DFT results

Cd2SeTe (P3m1) by bond-order (force field) → average volume per atom 30.7 Å3/atom
Pb8 S1 Se3 Te4 (C2/m), neutral antisite sulfur on the selenium sublattice (SSe) (site 1 of 2), 32-site supercell by HSE06@PBE → calculated largest eigenvalue gap in the neighborhood of the Fermi level 0.804 eV, calculated energy of the lowest unoccupied state relative to the highest occupied state 0.804 eV
ordered Zr0.5Ti0.5Se2 (P2/m), two-dimensional crystal, 1 monolayer by PBE+D3(BJ) → ΔH_f -1.10 eV per atom
InPN2 (P3m1), sheet, 1 layer by PBE+D3(BJ) (remark: doubtful) → cleaving energy 0.38 J m⁻²
hexagonal LiO (P63/mmc) by PBE+D3(BJ) → average volume per atom 8.1 Å3/atom [measured: volume = 8.47 Å³/atom (diffraction)]
Al1 Ga2 P2 Sb1 (11-20) surface (P3m1), 4.1 Å thick by HSE → electron affinity χ 3.40 eV
TaNbP2 (Imm2), (010) surface, 10.0 Å film by LDA (remark: doubtful: it includes the strain energy of another functional's geometry) → surface energy 3.18 J m⁻²
ordered Sn0.25Si0.25Ge0.5 (P-4m2) by r²SCAN → calculated largest eigenvalue gap in the neighborhood of the Fermi level 0.288 eV, calculated energy of the lowest unoccupied state relative to the highest occupied state 0.288 eV